Relaxed structures from a DFT study of interstitial Cu in Nb2O5 (C2/c)

They can include metastable forms and reference structures, such as a clean host or a free molecule. Learned potentials proposed many of the starting structures, and made any amorphous part.

A periodic cell (CuNb20O50, charge +1), relaxed in r2SCAN with forces of up to 0.17 eV/Å left:
71
Lattice="6.3972 -7.3394 0.0298 -7.8231 -2.4465 5.3619 -4.9713 -7.3394 -5.4214" pbc="T T T"
Nb -0.753 -13.544 -4.065
Nb -3.537 -11.038 -4.102
O -5.33 -6.879 -4.081
Nb -3.53 -6.204 -4.056
O -1.75 -15.06 -3.404
O -1.732 -10.135 -3.432
O -4.257 -9.499 -2.938
O 2.148 -11.967 -2.825
O -0.716 -12.488 -2.569
O -7.104 -10.063 -2.544
O -0.718 -7.597 -2.52
O -3.23 -11.862 -2.051
O 3.168 -9.418 -1.999
O -3.227 -6.964 -2.043
Nb -4.239 -13.391 -1.402
O -6.042 -12.687 -1.427
Nb -1.431 -10.964 -1.37
O 0.36 -10.228 -1.37
Nb -7.829 -8.518 -1.388
Nb -4.256 -8.509 -1.408
O -6.045 -7.79 -1.398
Nb -1.425 -6.041 -1.354
O 0.36 -5.329 -1.358
Nb 2.148 -10.914 -1.271
Nb 2.137 -6.063 -1.348
O -8.846 -11.863 -0.763
O -2.472 -14.321 -0.72
O -2.455 -9.418 -0.736
O 3.931 -6.993 -0.69
O -2.441 -4.516 -0.697
O -4.972 -10.056 -0.251
O -5.016 -14.885 -0.154
O 1.413 -7.622 -0.193
O -4.981 -5.171 -0.23
O 1.431 -2.726 -0.219
O -7.896 -14.458 0.051
O -7.825 -9.495 0.149
O -1.43 -11.952 0.154
O -1.417 -7.047 0.168
O -1.417 -2.157 0.191
O -10.349 -10.152 0.616
O -3.949 -7.704 0.642
O -3.945 -12.567 0.655
O 2.435 -5.268 0.689
O -3.945 -2.809 0.672
Cu -6.516 -13.585 1.02
O -6.741 -11.713 1.322
Nb -8.569 -11.005 1.309
Nb -4.909 -10.961 1.317
O -0.367 -9.353 1.317
Nb -2.136 -8.584 1.306
Nb 1.397 -8.599 1.343
O -6.781 -6.894 1.275
Nb -8.563 -6.151 1.301
Nb -5.003 -6.179 1.284
O -0.348 -4.437 1.333
Nb -2.123 -3.702 1.343
O -3.159 -10.133 1.984
O -9.571 -7.695 1.955
O -3.176 -5.253 1.969
O -5.702 -4.623 2.443
O -5.704 -9.491 2.471
O 0.704 -7.08 2.511
O -2.126 -7.608 2.836
O -8.534 -5.159 2.832
O -4.675 -6.979 3.326
O -4.66 -2.09 3.354
Nb -2.888 -6.032 3.928
Nb -2.844 -10.972 4.039
O -1.067 -10.228 4.035
Nb -5.69 -3.633 3.968

A periodic cell (CuNb20O50, charge +5), relaxed in HSE06 with forces of up to 0.23 eV/Å left:
71
Lattice="6.3972 -7.3394 0.0298 -7.8231 -2.4465 5.3619 -4.9713 -7.3394 -5.4214" pbc="T T T"
Nb -3.525 -10.98 -4.068
O -5.311 -6.779 -4.091
Nb -0.77 -13.557 -4.004
Nb -3.514 -6.342 -3.917
O -1.763 -15.042 -3.373
O -1.729 -10.119 -3.404
O 2.096 -11.786 -3.015
O -4.224 -9.485 -2.887
O -0.774 -12.51 -2.561
O -7.159 -10.08 -2.636
O -0.752 -7.598 -2.62
O -3.26 -11.908 -2.077
O -3.289 -6.941 -2.06
O 3.124 -9.401 -1.99
Nb -4.115 -13.479 -1.453
Nb -1.465 -10.986 -1.365
Nb -7.828 -8.607 -1.423
Nb -4.272 -8.573 -1.353
O -6.064 -7.922 -1.395
Nb -1.422 -6.015 -1.389
Nb 2.137 -10.88 -1.312
O 0.343 -10.34 -1.335
O 0.365 -5.382 -1.305
Nb 2.106 -6.085 -1.172
O -6.081 -12.922 -1.061
O -2.539 -14.406 -0.722
O -8.827 -11.938 -0.75
O -2.477 -9.461 -0.737
O 3.968 -7.004 -0.677
O -2.465 -4.537 -0.737
O -4.968 -5.179 -0.265
O -4.975 -10.038 -0.17
O 1.461 -2.713 -0.159
O 1.47 -7.572 -0.11
O -5.03 -14.787 0.02
O -7.902 -14.396 0.147
O -1.635 -11.998 0.119
O -7.845 -9.597 0.071
O -1.464 -7.063 0.076
O -1.429 -2.147 0.126
O -10.355 -10.134 0.6
O -3.952 -7.663 0.64
O -3.979 -2.796 0.596
Cu -6.003 -13.446 0.711
O -3.971 -12.512 0.663
O 2.525 -5.195 0.674
Nb -5.012 -6.146 1.214
Nb -2.061 -3.615 1.231
Nb -8.533 -11.059 1.301
O -0.36 -9.276 1.276
Nb -2.117 -8.506 1.263
O -6.772 -6.826 1.262
Nb -8.538 -6.186 1.345
O -6.68 -11.832 1.352
Nb 1.404 -8.669 1.368
O -0.339 -4.353 1.365
Nb -4.959 -10.708 1.48
O -3.178 -10.1 1.996
O -9.58 -7.691 2
O -3.121 -5.239 1.961
O -5.763 -9.394 2.527
O 0.676 -7.091 2.509
O -5.634 -4.666 2.486
O -2.112 -7.61 2.794
O -8.581 -5.158 2.79
O -4.69 -2.135 3.3
O -4.623 -7.002 3.381
Nb -3.032 -6.002 3.714
Nb -2.836 -10.927 4.005
O -1.053 -10.316 4.007
Nb -5.691 -3.67 3.961

A periodic cell (CuNb20O50, charge +4, net moment 1 μB), relaxed in HSE06 with forces of up to 0.17 eV/Å left:
71
Lattice="6.3972 -7.3394 0.0298 -7.8231 -2.4465 5.3619 -4.9713 -7.3394 -5.4214" pbc="T T T"
Nb -3.536 -11.005 -4.096
O -5.321 -6.793 -4.076
Nb -0.766 -13.499 -4.043
Nb -3.528 -6.336 -3.928
O -1.754 -15.004 -3.389
O -1.73 -10.11 -3.413
O 2.068 -11.809 -3.021
O -4.216 -9.484 -2.881
O -0.766 -12.484 -2.581
O -7.157 -10.061 -2.631
O -0.763 -7.594 -2.633
O -3.251 -11.888 -2.085
O -3.289 -6.938 -2.063
O 3.136 -9.424 -1.967
Nb -4.09 -13.442 -1.443
Nb -1.446 -10.962 -1.365
Nb -7.823 -8.594 -1.421
Nb -4.268 -8.558 -1.364
O -6.059 -7.909 -1.389
Nb -1.417 -6.023 -1.404
Nb 2.155 -10.901 -1.312
O 0.359 -10.333 -1.325
O 0.365 -5.405 -1.33
Nb 2.117 -6.117 -1.249
O -6.04 -12.877 -1.095
O -8.852 -11.904 -0.766
O -2.522 -14.375 -0.715
O -2.464 -9.437 -0.732
O 3.96 -6.986 -0.677
O -2.467 -4.541 -0.744
O -4.969 -10.039 -0.182
O -4.946 -5.176 -0.249
O 1.456 -2.711 -0.167
O 1.456 -7.602 -0.115
O -5.048 -14.836 -0.028
O -7.787 -14.323 0.145
O -1.613 -11.984 0.098
O -7.847 -9.573 0.072
O -1.462 -7.056 0.07
O -1.447 -2.176 0.131
O -10.362 -10.129 0.607
O -3.962 -7.658 0.641
O -3.969 -2.8 0.612
Cu -5.996 -13.46 0.678
O -4.105 -12.574 0.699
O 2.481 -5.213 0.67
Nb -4.981 -6.132 1.241
O -6.695 -11.842 1.321
Nb -8.534 -11.065 1.285
O -0.357 -9.248 1.309
Nb -2.105 -8.509 1.269
O -6.774 -6.788 1.28
Nb -8.55 -6.171 1.323
Nb -2.126 -3.709 1.303
Nb -4.879 -10.806 1.411
Nb 1.429 -8.637 1.363
O -0.351 -4.349 1.37
O -3.178 -10.088 1.976
O -9.589 -7.684 1.979
O -3.144 -5.237 2.001
O -5.76 -9.505 2.547
O 0.696 -7.071 2.527
O -5.653 -4.643 2.482
O -2.138 -7.565 2.775
O -8.6 -5.14 2.767
O -4.677 -2.112 3.322
O -4.659 -7.02 3.382
Nb -3.041 -6.12 3.917
O -1.058 -10.322 4.031
Nb -5.683 -3.651 3.958
Nb -2.833 -10.963 4.054

A periodic cell (CuNb20O50, charge +3, net moment 2 μB), relaxed in HSE06 with forces of up to 0.11 eV/Å left:
71
Lattice="6.3972 -7.3394 0.0298 -7.8231 -2.4465 5.3619 -4.9713 -7.3394 -5.4214" pbc="T T T"
Nb -3.535 -11.006 -4.089
O -5.326 -6.788 -4.064
Nb -0.756 -13.499 -4.046
Nb -3.518 -6.304 -3.986
O -1.746 -15.004 -3.393
O -1.731 -10.111 -3.407
O 2.095 -11.855 -2.944
O -4.22 -9.49 -2.877
O -0.765 -12.486 -2.581
O -7.155 -10.056 -2.627
O -0.759 -7.587 -2.619
O -3.256 -11.895 -2.077
O -3.271 -6.955 -2.06
O 3.133 -9.423 -1.959
Nb -4.124 -13.448 -1.446
Nb -1.45 -10.965 -1.367
Nb -7.831 -8.577 -1.419
Nb -4.257 -8.531 -1.377
O -6.057 -7.906 -1.386
Nb -1.426 -6.038 -1.394
Nb 2.154 -10.928 -1.322
O 0.351 -10.344 -1.321
Nb 2.133 -6.084 -1.269
O 0.363 -5.413 -1.329
O -6.052 -12.873 -1.216
O -8.842 -11.901 -0.767
O -2.511 -14.359 -0.722
O -2.465 -9.437 -0.733
O 3.97 -6.973 -0.673
O -2.464 -4.545 -0.731
O -4.961 -10.034 -0.179
O -4.947 -5.171 -0.206
O 1.46 -2.713 -0.161
O -5.009 -14.915 -0.07
O 1.471 -7.599 -0.123
O -1.612 -11.976 0.102
O -7.86 -9.551 0.073
O -1.465 -7.06 0.08
O -1.451 -2.172 0.129
O -7.75 -14.305 0.156
O -10.359 -10.149 0.609
O -3.964 -7.663 0.644
O -3.961 -2.797 0.633
Cu -6.024 -13.47 0.68
O -4.169 -12.604 0.705
O 2.488 -5.205 0.673
O -6.723 -11.771 1.331
Nb -8.541 -11.055 1.294
O -0.358 -9.244 1.306
Nb 1.436 -8.631 1.346
Nb -2.119 -8.536 1.276
O -6.789 -6.781 1.291
Nb -8.571 -6.165 1.311
Nb -4.985 -6.146 1.271
Nb -2.133 -3.702 1.305
Nb -4.897 -10.836 1.393
O -0.353 -4.341 1.357
O -3.177 -10.102 1.974
O -9.585 -7.686 1.972
O -3.145 -5.236 1.998
O -5.728 -9.486 2.547
O 0.707 -7.073 2.516
O -5.655 -4.643 2.499
O -2.155 -7.589 2.776
O -8.614 -5.143 2.761
O -4.678 -2.11 3.328
O -4.646 -7.01 3.382
Nb -2.977 -6.081 3.918
Nb -2.856 -10.964 4.046
O -1.067 -10.337 4.025
Nb -5.683 -3.643 3.967

A periodic cell (CuNb20O50, charge +2, net moment 1 μB), relaxed in HSE06:
71
Lattice="6.3972 -7.3394 0.0298 -7.8231 -2.4465 5.3619 -4.9713 -7.3394 -5.4214" pbc="T T T"
Nb -0.769 -13.506 -4.069
Nb -3.535 -11.026 -4.088
O -5.334 -6.774 -4.074
Nb -3.518 -6.279 -3.994
O -1.755 -15.011 -3.393
O -1.729 -10.108 -3.428
O 2.113 -11.887 -2.878
O -4.221 -9.499 -2.868
O -0.759 -12.47 -2.619
O -7.16 -10.054 -2.618
O -0.759 -7.588 -2.617
O -3.25 -11.896 -2.057
O -3.266 -6.964 -2.06
O 3.161 -9.437 -1.974
Nb -4.17 -13.426 -1.406
Nb -1.438 -10.965 -1.375
Nb -7.845 -8.557 -1.409
Nb -4.258 -8.528 -1.379
O -6.059 -7.904 -1.395
Nb -1.428 -6.037 -1.392
Nb 2.153 -10.924 -1.302
O 0.36 -10.32 -1.345
Nb 2.143 -6.083 -1.315
O 0.359 -5.424 -1.349
O -6.063 -12.858 -1.233
O -8.844 -11.896 -0.762
O -2.505 -14.358 -0.715
O -2.463 -9.445 -0.729
O 3.941 -7.003 -0.679
O -2.452 -4.542 -0.719
O -4.961 -10.036 -0.178
O -4.944 -5.156 -0.194
O 1.457 -2.719 -0.154
O 1.448 -7.604 -0.123
O -5.011 -14.879 -0.032
O -7.912 -14.411 0.044
O -1.489 -11.972 0.086
O -7.856 -9.544 0.077
O -1.464 -7.063 0.076
O -1.449 -2.171 0.135
O -10.357 -10.137 0.616
O -3.966 -7.665 0.634
O -3.959 -2.785 0.645
O -3.967 -12.523 0.686
O 2.43 -5.233 0.683
Cu -6.128 -13.498 0.765
O -6.717 -11.756 1.339
Nb -8.537 -11.047 1.292
O -0.363 -9.239 1.317
Nb 1.429 -8.607 1.349
Nb -2.128 -8.545 1.274
O -6.785 -6.781 1.272
Nb -4.995 -6.153 1.277
Nb -8.58 -6.141 1.306
Nb -2.146 -3.703 1.319
Nb -4.862 -10.902 1.361
O -0.361 -4.338 1.36
O -3.168 -10.09 1.985
O -9.578 -7.673 1.975
O -3.163 -5.231 1.983
O -5.702 -9.516 2.545
O -5.664 -4.637 2.504
O 0.712 -7.078 2.559
O -2.157 -7.577 2.762
O -8.575 -5.14 2.775
O -4.676 -7.012 3.332
O -4.677 -2.114 3.344
Nb -2.954 -6.079 3.925
Nb -2.854 -10.974 4.047
O -1.065 -10.332 4.038
Nb -5.679 -3.647 3.978

A periodic cell (CuNb20O50, charge +1), relaxed in HSE06 with forces of up to 0.15 eV/Å left:
71
Lattice="6.3972 -7.3394 0.0298 -7.8231 -2.4465 5.3619 -4.9713 -7.3394 -5.4214" pbc="T T T"
Nb -0.749 -13.462 -4.062
Nb -3.596 -11.015 -4.058
O -5.362 -6.758 -4.072
Nb -3.56 -6.117 -4.074
O -1.771 -14.993 -3.392
O -1.78 -10.106 -3.396
O 2.137 -11.938 -2.83
O -4.274 -9.512 -2.842
O -7.174 -10.014 -2.651
O -0.787 -12.471 -2.583
O -0.786 -7.555 -2.637
O -3.281 -11.881 -2.038
O 3.124 -9.421 -2.011
O -3.275 -6.986 -2.039
Nb -7.895 -8.465 -1.482
Nb -4.285 -13.403 -1.392
O -6.08 -12.762 -1.382
Nb -1.483 -10.951 -1.372
Nb 2.116 -10.938 -1.357
O 0.312 -10.318 -1.363
Nb -4.269 -8.503 -1.372
O -6.086 -7.882 -1.386
Nb -1.495 -6.065 -1.372
O 0.321 -5.428 -1.359
Nb 2.121 -6.01 -1.261
O -2.479 -14.319 -0.724
O -8.893 -11.888 -0.735
O -2.498 -9.425 -0.711
O 3.918 -6.969 -0.656
O -2.489 -4.537 -0.722
O -4.971 -14.925 -0.167
O -4.974 -5.128 -0.174
O -4.985 -10 -0.109
O 1.415 -7.578 -0.114
O 1.411 -2.691 -0.115
O -7.927 -9.548 0.005
O -7.89 -14.384 0.096
O -1.512 -11.927 0.116
O -1.506 -7.052 0.101
O -1.498 -2.152 0.103
O -10.393 -10.105 0.628
O -3.999 -2.759 0.646
O -3.997 -12.546 0.66
O -3.997 -7.636 0.663
O 2.401 -5.21 0.685
O -6.798 -11.651 1.312
Nb -8.622 -11.065 1.278
Nb -4.992 -11.046 1.349
O -0.417 -9.213 1.323
Cu -6.786 -8.619 1.26
Nb -2.213 -8.574 1.325
Nb 1.375 -8.59 1.346
O -6.786 -6.679 1.325
Nb -8.628 -6.079 1.297
Nb -4.93 -6.056 1.331
O -0.405 -4.328 1.325
Nb -2.191 -3.658 1.295
O -9.595 -7.638 1.945
O -3.201 -10.096 2
O -3.205 -5.195 1.989
O -5.693 -4.591 2.547
O -5.677 -9.522 2.597
O 0.695 -7.06 2.56
O -2.218 -7.571 2.8
O -8.618 -5.117 2.78
O -4.711 -2.087 3.339
O -4.706 -6.983 3.378
Nb -2.905 -10.924 4.027
O -1.109 -10.31 4.043
Nb -2.897 -6.067 4.03
Nb -5.707 -3.601 4.029

A periodic cell (CuNb20O50, net moment 1 μB), relaxed in HSE06 with forces of up to 0.16 eV/Å left:
71
Lattice="6.3972 -7.3394 0.0298 -7.8231 -2.4465 5.3619 -4.9713 -7.3394 -5.4214" pbc="T T T"
Nb -0.749 -13.466 -4.064
Nb -3.591 -11.01 -4.051
Nb -3.557 -6.121 -4.06
O 1.032 -14.095 -4.048
O -1.783 -14.998 -3.394
O -1.793 -10.113 -3.39
O 2.132 -11.937 -2.83
O -4.277 -9.52 -2.842
O -7.18 -10.018 -2.661
O -0.782 -12.473 -2.585
O -0.786 -7.551 -2.635
O -3.283 -11.888 -2.039
O 3.139 -9.415 -2.009
O -3.271 -6.985 -2.045
Nb -7.892 -8.467 -1.488
Nb -4.286 -13.407 -1.378
O -6.082 -12.76 -1.38
Nb -1.483 -10.948 -1.385
Nb 2.117 -10.937 -1.354
O 0.317 -10.32 -1.356
Nb -4.27 -8.516 -1.361
O -6.092 -7.886 -1.389
Nb -1.501 -6.073 -1.385
O 0.324 -5.431 -1.361
Nb 2.118 -6.004 -1.257
O -2.476 -14.315 -0.72
O -8.9 -11.891 -0.741
O -2.491 -9.423 -0.703
O 3.919 -6.973 -0.658
O -2.497 -4.528 -0.714
O -4.969 -14.927 -0.159
O -4.976 -5.126 -0.17
O -4.985 -9.998 -0.107
O 1.413 -7.576 -0.112
O 1.41 -2.691 -0.116
O -7.924 -9.546 0.008
O -7.887 -14.386 0.095
O -1.509 -11.928 0.109
O -1.507 -7.052 0.101
O -1.495 -2.151 0.101
O -10.404 -10.108 0.619
O -4 -2.756 0.648
O -3.989 -12.552 0.652
O -3.996 -7.632 0.667
O 2.415 -5.21 0.682
O -6.8 -11.647 1.311
Nb -8.62 -11.062 1.27
O -0.412 -9.215 1.33
Cu -6.785 -8.612 1.263
Nb -2.211 -8.57 1.317
O -6.785 -6.681 1.32
Nb -8.632 -6.072 1.283
Nb -4.936 -6.057 1.333
O -0.407 -4.329 1.331
Nb -2.187 -3.667 1.285
Nb -4.994 -11.045 1.362
Nb 1.374 -8.587 1.35
O -9.598 -7.631 1.947
O -3.187 -10.089 2.005
O -3.205 -5.198 1.991
O -5.694 -4.59 2.549
O -5.676 -9.518 2.599
O 0.693 -7.061 2.565
O -2.217 -7.569 2.799
O -8.613 -5.114 2.776
O -4.718 -2.09 3.338
O -4.706 -6.975 3.374
Nb -2.904 -10.926 4.019
O -1.109 -10.305 4.04
Nb -2.894 -6.068 4.028
Nb -5.709 -3.602 4.036

A periodic cell (CuNb20O50, charge +5), relaxed in DD-RSH-CAM:
71
Lattice="6.3972 -7.3394 0.0298 -7.8231 -2.4465 5.3619 -4.9713 -7.3394 -5.4214" pbc="T T T"
Nb -3.521 -10.978 -4.076
O -5.307 -6.769 -4.068
Nb -0.758 -13.51 -4.02
Nb -3.521 -6.35 -3.9
O -1.735 -14.988 -3.373
O -1.732 -10.1 -3.389
O 2.072 -11.785 -3.047
O -4.205 -9.498 -2.858
O -7.163 -10.048 -2.67
O -0.764 -7.59 -2.659
O -0.775 -12.492 -2.577
O -3.249 -11.904 -2.111
O -3.295 -6.947 -2.073
O 3.108 -9.418 -1.965
Nb -4.056 -13.466 -1.458
Nb -1.465 -10.978 -1.368
Nb -7.811 -8.62 -1.437
O -6.055 -7.95 -1.38
Nb -1.414 -6.029 -1.411
Nb 2.155 -10.905 -1.32
O 0.345 -10.4 -1.308
Nb -4.266 -8.583 -1.342
O 0.368 -5.432 -1.302
Nb 2.114 -6.136 -1.183
O -6.034 -12.884 -1.101
O -8.86 -11.916 -0.765
O -2.539 -14.408 -0.709
O -2.467 -9.457 -0.725
O 3.995 -6.968 -0.662
O -2.473 -4.554 -0.745
O -4.957 -10.025 -0.151
O -4.934 -5.177 -0.226
O 1.493 -7.581 -0.082
O 1.475 -2.694 -0.138
O -5.068 -14.819 -0.04
O -7.857 -9.6 0.042
O -1.486 -7.07 0.044
O -1.728 -12.017 0.079
O -1.462 -2.179 0.098
O -7.632 -14.206 0.198
Cu -5.982 -13.443 0.637
O -10.366 -10.116 0.591
O -3.959 -7.648 0.647
O -3.979 -2.795 0.592
O -4.272 -12.619 0.702
O 2.559 -5.173 0.65
Nb -4.987 -6.133 1.242
O -6.7 -11.822 1.311
Nb -8.544 -11.065 1.276
O -0.35 -9.218 1.294
Nb -2.114 -8.5 1.261
O -6.78 -6.765 1.292
Nb -8.544 -6.183 1.321
Nb -2.104 -3.681 1.262
Nb 1.427 -8.667 1.382
O -0.344 -4.306 1.354
Nb -4.912 -10.759 1.457
O -3.182 -10.09 1.981
O -9.594 -7.686 1.991
O -3.117 -5.226 2.027
O 0.707 -7.083 2.527
O -5.631 -4.664 2.502
O -5.746 -9.473 2.567
O -8.644 -5.138 2.736
O -2.141 -7.57 2.762
O -4.68 -2.126 3.292
O -4.631 -7.02 3.412
Nb -3.067 -6.087 3.847
Nb -2.841 -10.953 4.032
O -1.059 -10.368 4.005
Nb -5.68 -3.667 3.961

A periodic cell (CuNb20O50, charge +5, net moment 4 μB), relaxed in DD-RSH-CAM with forces of up to 0.15 eV/Å left:
71
Lattice="6.3972 -7.3394 0.0298 -7.8231 -2.4465 5.3619 -4.9713 -7.3394 -5.4214" pbc="T T T"
O 1.118 -14.055 -4.107
Nb -0.772 -13.475 -4.067
Nb -3.517 -10.959 -4.102
Nb -3.507 -6.412 -3.796
O -1.716 -14.969 -3.385
O -1.722 -10.078 -3.408
O 2.089 -11.834 -2.964
O -4.201 -9.487 -2.862
O -0.758 -12.448 -2.631
O -7.153 -10.069 -2.646
O -0.78 -7.559 -2.639
O -3.207 -11.845 -2.14
O 3.137 -9.434 -1.983
O -3.296 -6.988 -2.013
Nb -3.925 -13.404 -1.471
Nb -7.778 -8.631 -1.455
Nb -1.414 -10.94 -1.371
O -6.033 -7.945 -1.369
Nb -1.408 -6.034 -1.385
Nb 2.168 -10.935 -1.337
O 0.369 -10.35 -1.311
Nb -4.27 -8.649 -1.299
O 0.354 -5.423 -1.31
O -6.016 -12.895 -1.224
Nb 2.07 -6.205 -1.197
O -2.491 -14.387 -0.718
O -8.875 -11.901 -0.749
O -2.449 -9.449 -0.702
O 3.97 -6.979 -0.675
O -2.471 -4.558 -0.72
O -4.96 -10.098 -0.167
O -4.955 -5.169 -0.23
O 1.459 -2.68 -0.164
O -5.001 -14.862 -0.084
O 1.458 -7.606 -0.084
O -1.66 -12.006 0.049
O -7.862 -9.574 0.041
O -7.682 -14.263 0.091
O -1.474 -7.056 0.079
O -1.476 -2.193 0.116
O -10.374 -10.127 0.608
O 2.52 -5.179 0.634
O -3.976 -2.793 0.629
Cu -6.04 -13.446 0.683
O -4.213 -12.648 0.669
O -3.97 -7.661 0.662
Nb -5.017 -6.132 1.23
O -6.713 -11.77 1.313
Nb -8.523 -11.036 1.287
O -0.354 -9.2 1.335
Nb -2.122 -8.48 1.299
O -6.809 -6.752 1.283
Nb -8.572 -6.149 1.314
Nb -2.116 -3.718 1.281
Nb 1.433 -8.685 1.403
O -0.341 -4.296 1.353
Nb -4.87 -10.83 1.462
O -3.176 -10.08 1.992
O -9.633 -7.678 1.969
O -3.158 -5.242 2.02
O 0.743 -7.05 2.549
O -5.641 -4.645 2.509
O -5.736 -9.52 2.559
O -8.633 -5.127 2.742
O -2.145 -7.538 2.796
O -4.674 -2.104 3.3
O -4.742 -7.033 3.368
Nb -3.223 -6.138 3.872
O -1.072 -10.348 4.016
Nb -5.695 -3.641 3.964
Nb -2.848 -10.964 4.057

A periodic cell (CuNb20O50, charge +4, net moment 1 μB), relaxed in DD-RSH-CAM with forces of up to 0.13 eV/Å left:
71
Lattice="6.3972 -7.3394 0.0298 -7.8231 -2.4465 5.3619 -4.9713 -7.3394 -5.4214" pbc="T T T"
Nb -0.776 -13.466 -4.061
Nb -3.525 -10.972 -4.092
O -5.283 -6.731 -4.119
Nb -3.505 -6.43 -3.795
O -1.736 -14.969 -3.391
O -1.725 -10.084 -3.403
O 2.09 -11.842 -2.95
O -4.208 -9.474 -2.856
O -0.768 -12.474 -2.603
O -7.181 -10.031 -2.649
O -0.775 -7.565 -2.646
O -3.24 -11.859 -2.121
O 3.131 -9.434 -1.973
O -3.298 -6.986 -2
Nb -4.12 -13.378 -1.501
Nb -1.438 -10.955 -1.371
Nb -7.858 -8.579 -1.433
O -6.077 -7.947 -1.374
Nb -1.384 -6.026 -1.384
Nb 2.164 -10.942 -1.325
O 0.358 -10.378 -1.31
Nb -4.308 -8.626 -1.302
Nb 2.153 -6.114 -1.257
O 0.385 -5.426 -1.318
O -6.041 -12.915 -1.202
O -8.843 -11.906 -0.763
O -2.584 -14.365 -0.716
O -2.467 -9.455 -0.71
O 3.984 -6.977 -0.676
O -2.452 -4.557 -0.735
O -4.973 -10.075 -0.155
O -4.928 -5.171 -0.191
O 1.474 -2.695 -0.156
O -4.995 -14.925 -0.063
O 1.495 -7.578 -0.108
O -7.897 -9.555 0.046
O -1.649 -12 0.061
O -1.464 -7.059 0.064
O -1.458 -2.179 0.105
O -7.699 -14.283 0.153
O -10.378 -10.159 0.621
O -3.959 -2.781 0.619
Cu -6.034 -13.455 0.685
O -4.223 -12.638 0.696
O -3.972 -7.665 0.651
O 2.517 -5.182 0.661
O -6.718 -11.785 1.325
Nb -8.523 -11.051 1.287
O -0.348 -9.2 1.298
Nb 1.444 -8.629 1.348
Nb -2.113 -8.514 1.264
O -6.803 -6.746 1.282
Nb -8.581 -6.163 1.287
Nb -4.989 -6.14 1.271
Nb -2.136 -3.687 1.302
Nb -4.868 -10.852 1.445
O -0.346 -4.283 1.362
O -3.172 -10.102 1.971
O -9.632 -7.694 1.962
O -3.138 -5.22 2.001
O 0.72 -7.052 2.509
O -5.637 -4.654 2.515
O -5.718 -9.512 2.561
O -8.647 -5.144 2.721
O -2.16 -7.579 2.758
O -4.686 -2.105 3.305
O -4.627 -7.023 3.393
Nb -2.998 -6.084 3.905
Nb -2.846 -10.972 4.041
O -1.062 -10.374 4.003
Nb -5.672 -3.651 3.967

A periodic cell (CuNb20O50, charge +3, net moment 2 μB), relaxed in DD-RSH-CAM with forces of up to 0.11 eV/Å left:
71
Lattice="6.3972 -7.3394 0.0298 -7.8231 -2.4465 5.3619 -4.9713 -7.3394 -5.4214" pbc="T T T"
Nb -0.755 -13.488 -4.051
Nb -3.531 -11.001 -4.079
O -5.324 -6.759 -4.055
Nb -3.512 -6.304 -3.987
O -1.741 -14.988 -3.387
O -1.731 -10.099 -3.402
O 2.094 -11.83 -2.952
O -4.205 -9.501 -2.852
O -7.172 -10.043 -2.653
O -0.78 -12.477 -2.599
O -0.764 -7.586 -2.648
O -3.259 -11.908 -2.082
O -3.274 -6.959 -2.071
O 3.127 -9.43 -1.957
Nb -4.124 -13.457 -1.438
Nb -1.458 -10.972 -1.374
Nb -7.835 -8.584 -1.43
Nb -4.254 -8.536 -1.37
O -6.059 -7.946 -1.386
Nb -1.43 -6.045 -1.408
Nb 2.157 -10.933 -1.323
O 0.347 -10.386 -1.317
Nb 2.136 -6.093 -1.258
O 0.363 -5.453 -1.33
O -6.05 -12.909 -1.197
O -8.843 -11.916 -0.765
O -2.518 -14.371 -0.715
O -2.465 -9.448 -0.728
O 3.978 -6.976 -0.665
O -2.465 -4.557 -0.734
O -4.945 -10.015 -0.153
O -4.93 -5.162 -0.182
O 1.49 -7.587 -0.1
O 1.475 -2.706 -0.136
O -5.01 -14.898 -0.034
O -7.871 -9.567 0.046
O -1.633 -11.986 0.079
O -1.485 -7.069 0.051
O -1.468 -2.18 0.106
O -7.724 -14.29 0.163
O -10.356 -10.144 0.6
O -3.965 -7.648 0.641
O -3.965 -2.786 0.624
Cu -6.023 -13.462 0.684
O -4.204 -12.597 0.714
O 2.492 -5.194 0.665
O -6.719 -11.773 1.311
Nb -8.539 -11.058 1.283
O -0.354 -9.2 1.303
Nb -2.121 -8.528 1.265
O -6.79 -6.741 1.295
Nb -8.573 -6.157 1.302
Nb -4.981 -6.138 1.279
O -0.356 -4.298 1.347
Nb -2.141 -3.695 1.295
Nb -4.886 -10.83 1.402
Nb 1.445 -8.623 1.352
O -3.173 -10.09 1.979
O -9.583 -7.678 1.979
O -3.141 -5.224 2.007
O 0.719 -7.083 2.536
O -5.639 -4.655 2.523
O -5.713 -9.502 2.572
O -8.636 -5.134 2.736
O -2.167 -7.577 2.751
O -4.68 -2.123 3.32
O -4.637 -7.024 3.389
Nb -2.976 -6.091 3.921
Nb -2.864 -10.97 4.041
O -1.068 -10.381 4.02
Nb -5.678 -3.654 3.977
